First-principles data

We ran LDA on Ag2 O4 Pb1 Sn1 (P-3m1) (under 4 GPa) and found that its length of lattice vector a is 3.350 Å, its cell parameter along the c axis is 12.64 Å, its crystallographic density D_x is 8.187 g cm⁻³, its mean distance to the closest neighbouring atom is 2.068 Å and its average distance from the Sn site to its 6 nearest neighbors is 2.180 Å.

We ran PBE on Mn1 Pt1 Sb1 (F-43m) and found that its length of lattice vector a is 6.229 Å, its crystallographic density D_x is 10.22 g cm⁻³ and its mean distance to the closest neighbouring atom is 2.697 Å. When it is measured, a = 6.195 Å (diffraction) and the density is 10.38 g/cm³ (C1b, slowly cooled from 850 C, ordered).

When ordered Mg0.5Cd0.5Te (R3m) is calculated with PBEsol, the length of lattice vector a is 4.578 Å, the cell parameter along the c axis is 22.34 Å, the crystallographic density D_x is 4.814 g cm⁻³, the mean distance to the closest neighbouring atom is 2.794 Å and the minimum pair distance r_min around Cd sites is 2.812 Å.

We ran PBE on Fe2 Ir1 Pd5 (I4/mmm) (under 8 GPa) and found that its length of lattice vector a is 5.378 Å, its cell parameter along the c axis is 7.728 Å, its crystallographic density D_x is 12.42 g cm⁻³, its mean distance to the closest neighbouring atom is 2.689 Å and its average distance from the Pd site to its 12 nearest neighbors is 2.704 Å.

When Co6 Ge2 Tb3 (Im-3m) is calculated with PBE, the length of lattice vector a is 8.823 Å.

We ran PBE+D3(BJ) on As2 I2 Sn1 Zr1 (P2/m) ((100) plane strained biaxially by +3%) and found that its length of lattice vector a is 6.338 Å, its unit-cell parameter b is 4.017 Å, its cell parameter along the c axis is 7.101 Å, its crystallographic density D_x is 5.638 g cm⁻³, its mean distance to the closest neighbouring atom is 2.785 Å and its minimum first-shell coordination distance d_min of Zr is 2.701 Å.

When O1 Zn1 (P42/mnm) is calculated with PBE, the length of lattice vector a is 5.623 Å, the cell parameter along the c axis is 3.287 Å, the crystallographic density D_x is 5.201 g cm⁻³ and the mean distance to the closest neighbouring atom is 1.971 Å. When O1 Zn1 (P63mc) is measured, the density is 5.61 g/cm³ (theoretical density).

We ran PBEsol on Al2 Cu9 Ni1 (P-3m1) (under 2.5 GPa) and found that its length of lattice vector a is 4.027 Å, its cell parameter along the c axis is 9.849 Å, its crystallographic density D_x is 8.218 g cm⁻³, its mean distance to the closest neighbouring atom is 2.438 Å and its average distance from the Ni site to its 8 nearest neighbors is 2.448 Å.

When PbSiGe2 (P-4m2) (-1% biaxial strain in the (001) plane) is calculated with r2SCAN, the length of lattice vector a is 4.113 Å, the cell parameter along the c axis is 6.069 Å, the crystallographic density D_x is 6.155 g cm⁻³, the mean distance to the closest neighbouring atom is 2.503 Å, the minimum first-shell coordination distance d_min of Ge is 2.445 Å and the first-shell Ge bond distance (max.) is 2.676 Å.

We ran LDA on Ag2 Bi1 O6 P1 (R3) (uniaxial [0001] strain of -1.2%) and found that its length of lattice vector a is 5.281 Å, its cell parameter along the c axis is 14.92 Å, its crystallographic density D_x is 7.628 g cm⁻³, its mean distance to the closest neighbouring atom is 1.864 Å, its minimum first-shell coordination distance d_min of Ag is 2.197 Å and its first-shell Ag bond distance (max.) is 2.404 Å.

When Pb1 Te1 (Fm-3m) (under 4 GPa) is calculated with PBEsol, the length of lattice vector a is 6.284 Å, the crystallographic density D_x is 8.962 g cm⁻³ and the mean distance to the closest neighbouring atom is 3.142 Å. Experimentally, Pb1 Te1 (Fm-3m) at ambient pressure has a = 6.461 Å (X-ray powder diffraction). Experimentally, Pb1 Te1 (cubic, Fm-3m) at ambient pressure has a density of 8242 kg/m³ (300 K).

We ran PBE on FeCoPt2 (Cmmm) and found that its length of lattice vector a is 5.419 Å, its unit-cell parameter b is 7.501 Å, its cell parameter along the c axis is 2.711 Å, its crystallographic density D_x is 15.22 g cm⁻³ and its mean distance to the closest neighbouring atom is 2.681 Å.

When Co4 La7 Ni12 (I-42m) is calculated with PBE, the length of lattice vector a is 7.297 Å and the cell parameter along the c axis is 14.53 Å.

We ran PBEsol on Ni3 Pt1 Si4 (Pm) ((001) plane strained biaxially by -0.5%) and found that its length of lattice vector a is 5.192 Å, its unit-cell parameter b is 3.389 Å, its cell parameter along the c axis is 5.698 Å, its crystallographic density D_x is 8.008 g cm⁻³, its mean distance to the closest neighbouring atom is 2.296 Å and its minimum first-shell coordination distance d_min of Pt is 2.363 Å.

We ran PBE on Sc2FeSi2 (C2/m) and found that its length of lattice vector a is 9.888 Å, its unit-cell parameter b is 3.981 Å, its cell parameter along the c axis is 9.426 Å and its lattice angle β of the conventional cell is 118.6 °.

We ran PBEsol on O3 V1 Y1 (Imma) (uniaxial [010] strain of +1%) and found that its length of lattice vector a is 5.352 Å, its unit-cell parameter b is 7.759 Å, its cell parameter along the c axis is 5.342 Å, its crystallographic density D_x is 5.624 g cm⁻³, its mean distance to the closest neighbouring atom is 2.020 Å and its minimum first-shell coordination distance d_min of O is 1.957 Å.

We ran PBEsol on As1 Au1 Cl1 Li1 (Pmmn) (remark: doubtful) and found that its length of lattice vector a is 4.757 Å, its unit-cell parameter b is 4.758 Å, its cell parameter along the c axis is 6.941 Å and its average distance from the Au site to its 7 nearest neighbors is 2.872 Å.

When Co1 Ge1 Ni1 Si1 (P4mm) is calculated with LDA, the length of lattice vector a is 3.130 Å, the cell parameter along the c axis is 4.731 Å, the crystallographic density D_x is 7.824 g cm⁻³ and the mean distance to the closest neighbouring atom is 2.330 Å.

We ran PBE on Ge1 Mg2 O6 Si1 (R3) (R3 ordering, 25% unlike pairs) and found that its length of lattice vector a is 4.901 Å, its cell parameter along the c axis is 13.77 Å, its crystallographic density D_x is 4.266 g cm⁻³ and its mean distance to the closest neighbouring atom is 1.867 Å.

We ran PBE+D3(BJ) on TlGaSeTe (P3m1) (-1.2% biaxial strain in the (0001) plane) and found that its length of lattice vector a is 4.045 Å, its cell parameter along the c axis is 16.74 Å, its crystallographic density D_x is 6.728 g cm⁻³, its mean distance to the closest neighbouring atom is 2.657 Å, its minimum first-shell coordination distance d_min of Tl is 2.623 Å and its first-shell Tl bond distance (max.) is 2.864 Å.

When Cu1 Fe2 Ni5 (Pmmm) ((001) plane strained biaxially by +0.5%) is calculated with PBE, the length of lattice vector a is 3.525 Å, the unit-cell parameter b is 3.598 Å, the cell parameter along the c axis is 7.141 Å, the crystallographic density D_x is 8.594 g cm⁻³, the mean distance to the closest neighbouring atom is 2.496 Å and the minimum first-shell coordination distance d_min of Cu is 2.518 Å.

When Cr2AlB2 MAB phase ((100) plane strained biaxially by -0.5%) is calculated with PBEsol, the length of lattice vector a is 2.909 Å, the unit-cell parameter b is 10.92 Å, the cell parameter along the c axis is 2.887 Å, the crystallographic density D_x is 5.526 g cm⁻³, the mean distance to the closest neighbouring atom is 2.006 Å and the minimum first-shell coordination distance d_min of Cr is 2.143 Å. Experiment gives Cr2AlB2 (Cmmm) a = 2.939, b = 11.06, c = 2.971 Å (powder X-ray diffraction, on the paper's own axes).

We ran PBE on ordered Hf0.75Zr0.25O2 (Amm2) and found that its length of lattice vector a is 3.598 Å, its unit-cell parameter b is 7.193 Å, its cell parameter along the c axis is 10.48 Å, its crystallographic density D_x is 9.239 g cm⁻³, its mean distance to the closest neighbouring atom is 2.066 Å and its minimum first-shell coordination distance d_min of Hf is 2.062 Å.

When K6 Nb1 O16 Ta1 (C2) ((001) plane strained biaxially by -3%) is calculated with PBE, the length of lattice vector a is 10.31 Å, the unit-cell parameter b is 6.693 Å, the cell parameter along the c axis is 10.93 Å, the crystallographic density D_x is 3.405 g cm⁻³, the mean distance to the closest neighbouring atom is 1.845 Å and the minimum first-shell coordination distance d_min of Ta is 2.016 Å.

When IrSn2 (Fm-3m) is calculated with PBEsol, the length of lattice vector a is 6.337 Å, the crystallographic density D_x is 11.21 g cm⁻³, the mean distance to the closest neighbouring atom is 2.744 Å, the minimum first-shell coordination distance d_min of Sn is 2.744 Å and the first-shell Sn bond distance (max.) is 2.744 Å. Experiment gives it a = 6.338 Å (diffraction).

When a sheet of MoReS4 is calculated with PBEsol, the length of lattice vector a is 5.370 Å, the unit-cell parameter b is 6.303 Å, the mean distance to the closest neighbouring atom is 2.369 Å and the height difference Δz between the highest and lowest atoms is 3.276 Å.

We ran rev-vdW-DF2 on O3 Pb1 Sn2 (P4/nmm) (uniaxial [001] strain of +1.5%) and found that its length of lattice vector a is 3.894 Å, its cell parameter along the c axis is 15.09 Å, its crystallographic density D_x is 7.150 g cm⁻³, its mean distance to the closest neighbouring atom is 2.267 Å, its minimum first-shell coordination distance d_min of O is 2.256 Å and its first-shell O bond distance (max.) is 2.314 Å.

When Ge1 Sb2 Se2 Te2 (R-3m) (under 1 GPa) is calculated with PBEsol, the length of lattice vector a is 4.089 Å, the cell parameter along the c axis is 37.15 Å, the crystallographic density D_x is 6.755 g cm⁻³, the mean distance to the closest neighbouring atom is 2.864 Å, the minimum first-shell coordination distance d_min of Te is 2.873 Å and the first-shell Te bond distance (max.) is 3.079 Å.

When AlBP2 (P-3m1) is calculated with PBE+D3(BJ), the length of lattice vector a is 3.250 Å, the cell parameter along the c axis is 12.48 Å, the crystallographic density D_x is 2.901 g cm⁻³, the mean distance to the closest neighbouring atom is 2.111 Å, the minimum first-shell coordination distance d_min of B is 1.932 Å and the first-shell B bond distance (max.) is 1.932 Å.

We ran PBEsol on corundum-type Ga2O3 (uniaxial [0001] strain of +1%) and found that its length of lattice vector a is 4.994 Å, its cell parameter along the c axis is 13.59 Å, its crystallographic density D_x is 6.360 g cm⁻³, its mean distance to the closest neighbouring atom is 1.934 Å, its minimum first-shell coordination distance d_min of Ga is 1.934 Å and its first-shell Ga bond distance (max.) is 2.084 Å. Experiment gives unstrained Ga2O3 (R-3c) a = 4.981, c = 13.433 Å (295 K, powder X-ray diffraction). Experiment gives unstrained Ga2O3 (corundum, R-3c) a density of 6.44 g/cm³ (calculated from unit cell).

We ran PBE+U on Al1 Eu2 Zn5 (Cmcm) and found that its length of lattice vector a is 4.589 Å, its unit-cell parameter b is 16.60 Å and its cell parameter along the c axis is 9.153 Å.

We ran r2SCAN on Ca1 O4 Zn3 (Amm2) ((010) plane strained biaxially by +2%) and found that its length of lattice vector a is 3.449 Å, its unit-cell parameter b is 7.679 Å, its cell parameter along the c axis is 8.421 Å, its crystallographic density D_x is 4.469 g cm⁻³, its mean distance to the closest neighbouring atom is 2.002 Å and its minimum first-shell coordination distance d_min of O is 1.952 Å.